Benchmark for Sb5O6(PO4) (P212121)

### Volume
| source | value | notes |
|---|---|---|
| experiment | 15.06 Å³/atom | diffraction |
| DFT (r2SCAN) | 15.38 Å³/atom | calculated |